Q: What does GGA-PBEsol give for Sr2Nb2O7 in Cmc21 (-2.4% uniaxial strain along [001])?
A: The cell volume per atom is 13.6 Å^3/atom.
As measured, unstrained Sr2Nb2O7 (Cmc21) has a volume of 13.58 Å³/atom (diffraction).

Q: What does optB88-vdW give for ordered MgHf₀.₅Zr₀.₅RhGa in P4̄m2?
A: The density of states within about 0.2 eV of the Fermi energy is 0.567 states/eV per atom.

Q: What does r²SCAN give for Y2GaAl4Si in Amm2 (+0.75% biaxial strain in the (001) plane)?
A: The cell parameter a is 4.587 Å, the b is 6.155 Å, the cell length c is 10.84 Å, the D_calc is 4.162 g/cm³, the avg. NN distance rNN is 2.745 Å and the minimum first-shell distance around Al is 2.592 Å.

Task: estimate the r²SCAN result for Y₄Au₃Sb in I4/mmm (remark: without LO-TO splitting).
Answer: highest optical phonon frequency at Γ 170 cm⁻¹

Task: estimate the r2SCAN+D3(BJ)-ATM result for C₁₈H₁₂N₂S₂ in P1̄.
Answer: computed band gap 0.58 eV

Q: What does HSE give for rock-salt MgTe (uniaxial ε_[001] = +1%, ε⊥ = 0)?
A: The avg. NN distance rNN is 2.962 Å, the minimum first-shell distance around Te is 2.962 Å and the maximum first-shell Te–neighbour separation r_max is 2.992 Å.

Task: estimate the r²SCAN result for Cd₆S₅Se in R3m.
Answer: me* 0.14 m_e

Q: What does HSE give for BaLuMn2O6 in P4/mmm?
A: The computed band gap is 0.00 eV.

Task: estimate the HSE06+D3(BJ) result for TiNbTe in P4/nmm (on the lattice of TiNbSe).
Answer: computed band gap 0.00 eV

Task: estimate the r²SCAN result for Al₈N₇As in Fmm2.
Answer: B0 180 GPa

Q: What does r²SCAN give for PbHgSTe in I4̄m2?
A: The D_calc is 8.453 g/cm³, the avg. NN distance rNN is 2.924 Å, the cell parameter a is 6.104 Å, the cell length c is 11.97 Å and the ⟨d⟩ from the Hg site to its 6 NNs is 3.010 Å.

Task: estimate the PET-MAD-S 1.6 (machine-learned potential) result for Sn3SeTe2 in I4/mmm (+1% uniaxial strain along [001]).
Answer: cell volume per atom 31.2 Å^3/atom

Task: estimate the HSE result for RbK3I4 in Cmmm (on the lattice of RbTl3I4).
Answer: avg. NN distance rNN 3.569 Å and ⟨d⟩ from the K site to its 6 NNs 3.579 Å

Task: estimate the r²SCAN result for Ti₄TaAl₅ in P4/mmm ((001) biaxial strain, ε∥ = +1.6%, ε⊥ = 0).
Answer: avg. NN distance rNN 2.857 Å, minimum first-shell distance around Ta 2.857 Å and maximum first-shell Ta–neighbour separation r_max 2.901 Å

Q: What does r²SCAN give for VRuPd2 in P4/mmm?
A: The density of states within about 0.2 eV of the Fermi energy is 0.844 states/eV per atom, the Fermi velocity averaged over the Fermi surface is 3.130 10⁵ m/s, the GH is 119.2 GPa, the modulus of elasticity (Hill average) is 307.4 GPa, the elastic constant C11 is 348.7 GPa and the elastic constant C12 is 209.2 GPa.

Task: estimate the GGA-PBEsol result for Ni₂In₃ in P3̄m1 (-0.75% [112̄0] uniaxial strain).
Answer: computed band gap 0.00 eV

Task: estimate the WC result for Co₄CuSe₈ in F4̄3m.
Answer: density of states within about 0.4 eV of the Fermi energy 0.574 states/eV per atom

Q: What does r²SCAN give for Ga₂SSe₂ in C2/m (at the lattice parameters of Sc₂SSe₂)?
A: The avg. NN distance rNN is 2.456 Å and the ⟨d⟩ from the Ga site to its 6 NNs is 2.633 Å.

Q: What does MACE-MPA-0 (machine-learned potential) give for Co₂Pd₃Ni in C2/m?
A: The lowest zone-center optical phonon frequency (negative if imaginary) is 97.30 cm⁻¹.

Task: estimate the LDA result for CoNi₅Cu₄ in P4/mmm.
Answer: net magnetization 0.29 μB/atom

Q: What does r2SCAN+D3(BJ)-ATM give for C₂₈H₁₂F₄N₄O₂S₂ in P1̄ (under an applied pressure of 3 GPa)?
A: The cell volume per atom is 9.6 Å^3/atom.
Measurements on C28H12F4N4O2S2 (P-1) at ambient pressure find a volume of 11.58 Å³/atom (298 K, diffraction).

Q: What does PET-OMAD-S (machine-learned potential) give for LaInMgTeSe2 in Pm?
A: The GH is 10.92 GPa, the modulus of elasticity (Hill average) is 27.16 GPa, the ν_VRH is 0.243, the isotropic aggregate VP is 2.557 km s⁻¹, the transverse acoustic velocity vT in polycrystalline form is 1.489 km s⁻¹ and the ΘD (elastic) is 155.5 K.

Q: What does optB88-vdW give for ordered Sn₀.₅Si₀.₅O₂ in Cc?
A: The me* is 0.52 m_e.

Task: estimate the r²SCAN result for IrAgNi₂Al₄ in I4mm.
Answer: density of states within about 0.2 eV of the Fermi energy 0.410 states/eV per atom, GH 57.78 GPa, modulus of elasticity (Hill average) 155.4 GPa, elastic constant C11 275.6 GPa, elastic constant C12 80.09 GPa and elastic constant C13 147.4 GPa